DFT results

| crystal | space group | system | theory | remark | result | experiment |
|---|---|---|---|---|---|---|
| ordered Cd<sub>0.25</sub>Zn<sub>0.75</sub>Te | Amm2 | +0.8% uniaxial strain along [001] | AM05 | - | atomic volume 29.7 Å³/atom | - |
| PtSSe | - | sheet | rSCAN | doubtful | E<sub>vac</sub> − E<sub>CBM</sub> 4.96 eV | - |
| iridium triantimonide | Im-3 | -0.8% uniaxial strain along [111] | DFT-r2SCAN | - | computed band-gap energy 0.35 eV | - |
| Sr<sub>2</sub>PbZrO<sub>6</sub> | Fm-3m | at 5 GPa | SevenNet-0 (machine-learned potential) | without LO-TO splitting | highest phonon wavenumber at q = 0 (without LO–TO splitting) 839 cm^-1 | - |
| SnGeSi<sub>4</sub> | Imm2 | +1.5% biaxial strain in the (001) plane | revPBE | - | computed minimum vertical band gap 0.296 eV | - |
| WMo3S7Se | P3m1 | - | vdW-DF-C09 | doubtful | CBM effective mass 0.65 m_e | - |
| YSc<sub>2</sub>In<sub>2</sub>N<sub>5</sub> | R3m | - | DFT-PBE | - | a-axis length 3.318 Å; lattice parameter c 40.17 Å; ρ<sub>calc</sub> 6.224 g/cm^3; mean distance to the closest neighbouring atom 2.319 Å; d<sub>min</sub>(Y–first shell) 2.372 Å; maximum distance from Y to its first-shell neighbors 2.390 Å | - |
| HfV<sub>2</sub>TiSi<sub>8</sub> | Cm | - | r2SCAN+rVV10 | doubtful: it includes the strain energy of another functional's geometry | heat of formation -0.40 eV atom⁻¹ | - |
| CuBiS<sub>2</sub> | P3m1 | - | DFT-PBE | - | N(E) within ~0.2 eV of E<sub>F</sub> 0.551 states/eV per atom | - |
| ordered MoS<sub>1.25</sub>Se<sub>0.75</sub> | Cm | -3.6% biaxial strain in the (100) plane | PBE+D3(BJ) | - | atomic volume 17.1 Å³/atom | - |
| beta-silicon nitride | - | - | HSE06@PBE | - | computed minimum vertical band gap 6.051 eV | Si3N4 (cubic spinel, Fd-3m): band gap = 4.8 eV (powder, soft X-ray absorption and emission spectroscopy) |
| InAlO<sub>3</sub> | R3m | - | r2SCAN+D3(BJ) | - | computed band-gap energy 1.13 eV | - |
| ordered Sn<sub>0.25</sub>Si<sub>0.25</sub>Ge<sub>0.5</sub> | Fmm2 | +3% biaxial strain in the (001) plane | GFN1-xTB (tight binding) | - | strain-induced change in total energy 9.103 meV per atom; average in-plane stress (tensile positive) 1.510 GPa | - |
| NbWCO | Pmma | - | PET-MAD-S 1.6 (machine-learned potential) | - | softest optical mode frequency at q = 0 (negative if unstable) -215.9 cm^-1 | - |
| OsSbSe | P2<sub>1</sub>/c | +2.4% biaxial strain in the (001) plane, other dimensions held | DFT-HSE06 | - | computed band-gap energy 1.72 eV | - |
| Fe<sub>2</sub>NCl | P3m1 | on the lattice of Co2NCl | DFT-PBEsol | - | mean distance to the closest neighbouring atom 1.934 Å; first-shell ⟨d⟩ at the Fe site 1.806 Å | - |